Formula  Space group  System  Method  Remark  Result  experiment
t-Te  -  -1% isotropic strain within the (0001) plane  HSE06 hybrid DFT  -  computed band gap 0.51 eV  unstrained Te (P3121): band gap = 0.34 eV (300 K)
GeO5W  Pmm2, #25  -  CHGNet 0.3.0 (machine-learned potential)  without LO-TO splitting  maximum zone-center phonon frequency (no LO-TO splitting) 963 1/cm  -
InAlPSb  Pmm2  at 2 GPa  DFT (PBEsol)  -  unit-cell parameter a 5.181 angstrom; b 5.207 angstrom; lattice parameter c 3.118 angstrom; mass density 5.815 g/cm3; mean nearest-neighbour distance 2.679 angstrom  -
CeORbSe  Pmm2, #25  +3.6% (001) biaxial strain, out-of-plane dimension fixed  SevenNet-l3i5 (machine-learned potential)  -  strain energy per atom 16.07 meV atom⁻¹; mean in-plane stress (negative in compression) 2.002 GPa  -
Ge2ScZn2  I4/mmm, #139  -  r2SCAN meta-GGA  -  mass density 6.084 g/cm3; mean nearest-neighbour distance 2.613 angstrom; unit-cell parameter a 3.898 angstrom; lattice parameter c 11.53 angstrom; mean Sc-site bond distance (CN = 16) 3.250 angstrom  -
Ti4Si3Ge  P2/m  at 10 GPa  DFT (PBE)  -  DOS within ~0.2 eV of EF 0.545 states/eV per atom  -
Hf3ZrN4  C2/m  -  PET-OMat-S (machine-learned potential)  -  cell volume per atom 11.8 Å³ per atom  -
O3W  Pm-3m, #221  +1% (001) biaxial strain, out-of-plane dimension fixed  DFT (PBEsol)  -  mean nearest-neighbour distance 1.910 angstrom; minimum first-shell coordination distance d_min of W 1.901 angstrom; longest W bond length in the first coordination shell 1.920 angstrom  -
antifluorite Mg2Si  -  -  DFT-LDA  -  bulk modulus K 59 GPa  bulk modulus = 55 GPa
chalcopyrite CdGeP2  I-42d, #122  -  DFT (PBEsol)  -  computed band gap 0.80 eV  band gap = 1.72 eV
matlockite ClFPb  -  -2.25% isotropic strain within the (001) plane  HSE06 hybrid DFT  -  computed band gap 4.46 eV  unstrained ClFPb (P4/nmm): band gap = 5.2 eV (single crystal, reflection spectroscopy)
tetragonal PbTiO3  P4mm  -  DFT (PBE)  doubtful: it includes the strain energy of another functional's geometry  relative energy vs. the Pm-3m polymorph -30.22 meV atom⁻¹  -
Hf2MnNi  P4/mmm  -  DFT (PBE)  -  DOS within ~0.2 eV of EF 0.747 states/eV per atom; Fermi-surface average of vF 3.440 10⁵ m/s  -
cubic Laves phase V2Zr  -  -1.2% isotropic strain within the (001) plane  DFT (PBEsol)  -  DOS within ~0.2 eV of EF 1.846 states/eV per atom; strain energy per atom 1.433 meV atom⁻¹; mean in-plane stress (negative in compression) -1.095 GPa  -
ClCoI  -  2D sheet  DFT (PBE)  doubtful  E_vac − EF 5.68 eV  -
CdPbS2  P3m1, #156  -  DFT (PBE)  -  hole conductivity effective mass (directional harmonic mean) 0.794 m_0  -
ZrO2  Pca21  -1.5% biaxial strain in the (001) plane  DFT (PBEsol)  -  cell volume per atom 11.0 Å³ per atom  unstrained ZrO2 (Pca21): volume = 11.28 Å³/atom (diffraction)
N5Sc4Y  C2/m, #12  -2% isotropic strain within the (001) plane  DFT (PBEsol)  -  strain energy per atom 14.34 meV atom⁻¹; mean in-plane stress (negative in compression) -9.804 GPa  -
Eu4Ge12Pd  I4/mmm, #139  -  PBE+U  -  unit-cell parameter a 9.018 angstrom; lattice parameter c 8.874 angstrom  -
I2KTl  P-3m1, #164  -  r2SCAN meta-GGA  -  E_f -1.33 eV/atom  -
CoNiSi2  P2_1, #4  ε_[100] = -1%, uniaxial  PET-OMAD-S (machine-learned potential)  -  cell volume per atom 10.8 Å³ per atom  -
Cu2Zn  I4/mmm, #139  -  DFT (PBE)  -  lowest zone-center optical phonon frequency (negative if imaginary) 174.7 1/cm  -
ordered Hf0.5Zr0.5B  P4/mmm, #123  -  DFT (PBE)  -  bulk modulus K 168 GPa  -
ordered Hf0.5Zr0.5O2  P-4m2, #115  ε_[110] = -0.8%, uniaxial  HSE06@PBE  -  computed lowest direct bandgap 6.334 eV  -
ilmenite-type MnO3Sn  R-3, #148  -2.25% isotropic strain within the (0001) plane  r2SCAN meta-GGA  -  unit-cell parameter a 5.248 angstrom; lattice parameter c 14.84 angstrom; mass density 6.240 g/cm3; mean nearest-neighbour distance 2.043 angstrom; minimum first-shell coordination distance d_min of Mn 2.098 angstrom; longest Mn bond length in the first coordination shell 2.303 angstrom  unstrained MnO3Sn (R-3): a = 5.359, c = 14.505 Å (diffraction)
cuprite Cu2O  -  +1.5% isotropic strain within the (001) plane  GW (G0W0 from LDA)  -  computed lowest direct bandgap 1.236 eV  unstrained Cu2O (Pn-3m): band gap = 2.0 eV (bulk)
CoCuNiPt  P4mm, #99  -  DFT (PBE)  -  cell volume per atom 12.5 Å³ per atom  -
Cd3Hg3STe5  Pmmm, #47  -  DFT (PBE)  -  cell volume per atom 27.6 Å³ per atom  -
Ba  Fm-3m  -  DFT (PBE)  -  cell volume per atom 64.3 Å³ per atom  Ba (Im-3m): volume = 63.44 Å³/atom (300 K, diffraction)
FeB-type HfSi  -  -2% isotropic strain within the (001) plane  DFT (PBE)  -  DOS within ~0.2 eV of EF 0.240 states/eV per atom; strain energy per atom 14.45 meV atom⁻¹; mean in-plane stress (negative in compression) -6.969 GPa  -
CrTiNbN3  P-3m1  P-3m1 order with 0% unlike pairs  WC  -  DOS within ~0.4 eV of EF 0.459 states/eV per atom; spin polarization around the Fermi energy 0.41 %; maximum site-projected spin moment 2.030 μ_B  -
CoFe2Pd  P4/mmm, #123  -  WC  -  magnetic moment per atom 1.84 μB per atom  -